formula; space group; system; functional; remark; result; experiment
(111) Ni2V3Si surface; Fd-3m; -; DFT (r2SCAN); -; surface energy per unit area 2.53 J m-2; -
Ba2SrGe2Si2Se; Ima2; -; r2SCAN+rVV10; -; net magnetization 0.00 μ_B/atom; -
Pd3Tl; P63/mmc; (10-10) surface; RPBE; -; "O adsorption energy (RPBE) 1.97 eV; OH adsorption energy (RPBE) 1.04 eV; E_ads(O) − E_ads(OH) (RPBE) 0.93 eV"; -
ZrSe2; Fd-3m; (111) surface; DFT (r2SCAN); -; surface energy per unit area 0.64 J m-2; -
beta-GaS; -; -; hybrid DFT (HSE06); -; calculated VBM–CBM gap 2.33 eV; band gap = 2.4 eV (approximate)
Pb3O4; P-421c; -; DFT (r2SCAN); -; E_f -1.14 eV per atom; Pb3O4 (red lead, P42/mbc): formation enthalpy = -171.7 kcal/mol, or -1.064 eV/atom (298 K)
Rb4SeS; P4/mmm; -; hybrid DFT (HSE06); -; calculated VBM–CBM gap 2.81 eV; -
TiIr2Ge; Fm-3m; -; DFT (r2SCAN); -; "maximum local magnetic moment 0.71 μ_B; volume magnetization μ0M 0.39 T; abs((N_↑ − N_↓)/(N_↑ + N_↓)) at EF 88 %; ferromagnetic stabilization energy relative to the lowest competing magnetic order 39 meV per magnetic atom"; -
(02-21) OsPtP8F24 surface; R3m; -; r2SCAN+rVV10; -; surface energy per unit area 0.10 J m-2; -
AgBi8Sc7(BO3)16; P-1; -; r2SCANh; -; "calculated band gap including spin-orbit coupling 1.60 eV; D_calc 5.54 g/cc"; -
Pd16BBi7; P1; -; DFT (r2SCAN); -; "D_calc 11.98 g/cc; ΔE vs. competing phases 62 meV per atom; cohesive energy per atom 3.86 eV per atom; DOS at EF 0.37 per eV per atom"; -
SrAl2O7B2; P21/m; -; DFT (r2SCAN); -; mean atomic volume 12.0 A^3/atom; SrAl2O7B2 (R32): volume = 13.84 Å³/atom (diffraction)
Ti9GeS16; C2/m; -; DFT (r2SCAN); -; "degree of elongation of the equilibrium particle shape 1.17; flatness of the crystal's equilibrium form 5.01; fractional area of the dominant set of symmetry-equivalent faces on the Wulff polyhedron 71 %; area-averaged γ of the equilibrium crystal shape (ECS) 0.16 J m-2; 5 nm particle formation energy -1.433 eV per atom; particle sphericity from the Wulff construction 0.57"; -
Sr4GeO3; Cmcm; -; DFT (r2SCAN); -; net magnetization 0.00 μ_B/atom; -
YTbSb2; R-3m; H at an interstitial site (H_i); r2SCAN+rVV10; 4f moments left out; change in total magnetic moment of the cell on adding one H atom 0.00 μ_B; -
Cs10Ge4Te3; R3m; -; r2SCAN+rVV10; -; "D_calc 4.19 g/cc; ΔE vs. competing phases 35 meV per atom; cohesive energy per atom 2.65 eV per atom"; -
HfYN2; I41/amd; -; DFT (r2SCAN); -; net magnetization 0.00 μ_B/atom; -
BiO2H2F; Pmmn; scheme: MBD-FI, parts: layers; HSE06+MBD-FI (on r2SCAN+D4's structures); -; HSE06+MBD-FI exfoliation energy 32.0 meV Å⁻²; -
Be2Zn4As3N9; Cmc21; -; hybrid DFT (HSE06); -; net magnetization 0.00 μ_B/atom; -
NiAs-type MgSe; -; -; hybrid DFT (HSE06); -; net magnetization 0.00 μ_B/atom; -
In2Ta3C2; P63/mmc; -; DFT (r2SCAN); -; E_f -0.47 eV per atom; -
(103) GaAg2O4 surface; I41/amd; -; DFT (r2SCAN); -; surface energy per unit area 0.74 J m-2; -
Sn2In3Na2B4N4; P-6m2; -; DFT-PBEsol; -; mean atomic volume 19.9 A^3/atom; -
Zr2N2Te; P-3m1; -; DFT (r2SCAN); -; net magnetization 0.00 μ_B/atom; -